{"compound": "Rb4SnO4", "space_group": "P-1", "system": "+1% uniaxial strain along [100]", "lab value": "unstrained Rb4SnO4 (P-1): volume = 22.45 Å³/atom (293 K, diffraction)", "method": "DFT-PBE", "volume [Å^3/atom]": 23.8}
{"compound": "InMnO3", "space_group": "Pnma", "method": "PET-OMat-S (machine-learned potential)", "volume [Å^3/atom]": 11.4}
{"compound": "SrCu2O3", "space_group": "Cmmm", "system": "under biaxial strain of -1% in the (001) plane", "method": "SevenNet-l3i5 (machine-learned potential)", "volume [Å^3/atom]": 13.4}
{"compound": "Li3In", "space_group": "Fm-3m", "method": "PBE+D3(BJ)", "volume [Å^3/atom]": 16.9}
{"compound": "ZnIn2Se4", "space_group": "Fd-3m", "lab value": "ZnIn2Se4 (I-4): volume = 26.60 Å³/atom (diffraction)", "method": "MACE-MPA-0 (machine-learned potential)", "volume [Å^3/atom]": 25.7}
{"compound": "TaNbC2", "space_group": "P3m1", "method": "DFT-r2SCAN", "volume [Å^3/atom]": 11.2}
{"compound": "TaNbSe5", "space_group": "P2/m", "method": "DFT-PBEsol", "volume [Å^3/atom]": 28.0}
{"compound": "Sb2Se2Te", "space_group": "R-3m", "system": "under biaxial strain of +3% in the (0001) plane", "lab value": "unstrained Sb2Se2Te (R3m): volume = 28.79 Å³/atom (diffraction)", "method": "MACE-MPA-0+D3(BJ) (machine-learned potential)", "volume [Å^3/atom]": 28.5}
{"compound": "Ge3Si3N8", "space_group": "Imm2", "method": "PET-OMAD-S (machine-learned potential)", "volume [Å^3/atom]": 9.1}
{"compound": "Sn2SiGeO8", "space_group": "Immm", "method": "DFT-r2SCAN", "volume [Å^3/atom]": 10.3}
{"compound": "ZnO", "lab value": "volume = 11.90 Å³/atom (293 K, diffraction)", "method": "MACE-MPA-0 (machine-learned potential)", "volume [Å^3/atom]": 12.4}
{"compound": "Li2VBiO6", "space_group": "R3", "method": "DFT-PBEsol", "volume [Å^3/atom]": 11.0}
{"compound": "Sn3SiGe2O12", "space_group": "P2", "method": "MACE-MPA-0 (machine-learned potential)", "volume [Å^3/atom]": 17.2}
{"compound": "WSiC2", "space_group": "P3m1", "method": "PET-OMat-S (machine-learned potential)", "volume [Å^3/atom]": 11.7}
{"compound": "Cr2Si", "space_group": "P-3m1", "system": "under biaxial strain of -1.6% in the (11-20) plane", "method": "DFT-PBE", "remark": "doubtful", "volume [Å^3/atom]": 11.7}
{"compound": "RhAuPb4", "space_group": "I422", "system": "-0.8% axial strain in the [110] direction", "method": "DFT-PBEsol", "volume [Å^3/atom]": 23.3}
{"compound": "HfV4C3", "space_group": "P6_3/mmc", "system": "-1% axial strain in the [0001] direction", "method": "GFN1-xTB (tight binding)", "remark": "doubtful: it relaxed to a cell whose proportions differ from the given one's by over 8%", "volume [Å^3/atom]": 10.7}
{"compound": "HgZnGaSb2", "space_group": "P2/m", "method": "PET-OMAD-S (machine-learned potential)", "volume [Å^3/atom]": 24.9}
{"compound": "B2NAs", "space_group": "R3m", "method": "DFT-PBE", "volume [Å^3/atom]": 9.9}
{"compound": "TiMoN2", "space_group": "R-3m", "system": "3 GPa", "method": "DFT-PBE", "volume [Å^3/atom]": 9.8}
{"compound": "Pt8Ge3Si5", "space_group": "Pm", "system": "-1% uniaxial strain along [100]", "method": "PET-OMAD-S (machine-learned potential)", "volume [Å^3/atom]": 15.3}
{"compound": "Mg2Cu3O5", "space_group": "R3m", "method": "MACE-MPA-0 (machine-learned potential)", "volume [Å^3/atom]": 11.9}
{"compound": "Ga3AlO6", "space_group": "Cm", "method": "GFN1-xTB (tight binding)", "volume [Å^3/atom]": 11.1}
{"compound": "HfGeO4", "space_group": "Pc", "lab value": "HfGeO4 (I41/a): volume = 10.34 Å³/atom (diffraction)", "method": "DFT (LDA)", "volume [Å^3/atom]": 10.2}